First-principles data

ordered Sc<sub>0.75</sub>In<sub>0.25</sub>N [R-3m, rhombohedral], at 20 GPa by PET-OMat-S (machine-learned potential) → atomic volume 10.9 A^3/atom
ordered Ge<sub>0.8</sub>Si<sub>0.2</sub> [Imma, orthorhombic], -3% biaxial strain parallel to (010) by PBE → atomic volume 22.3 A^3/atom
ScRh<sub>6</sub>C<sub>2</sub>S<sub>2</sub> [Pm, monoclinic], +1% biaxial strain parallel to (100) by PBE → atomic volume 13.9 A^3/atom
Hf<sub>3</sub>Zr<sub>3</sub>Al<sub>6</sub>C<sub>10</sub> [P3m1, trigonal], +4.5% biaxial strain parallel to (11-20) by r2SCAN → atomic volume 12.9 A^3/atom
yttrium hexaboride (YB<sub>6</sub>) [Pm-3m, cubic] by PBEsol → atomic volume 9.7 A^3/atom
TaN [P63/mmc] by PET-OMAD-S (machine-learned potential) → atomic volume 10.4 A^3/atom [experimental value: volume 9.89 Å³/atom (diffraction)]
ordered AlP<sub>0.5</sub>Sb<sub>0.5</sub> [R3m, rhombohedral], at 1 GPa by PBE → atomic volume 24.8 A^3/atom
CdSbAlS<sub>4</sub> [I-4, tetragonal] by PET-OMat-S (machine-learned potential) → atomic volume 26.3 A^3/atom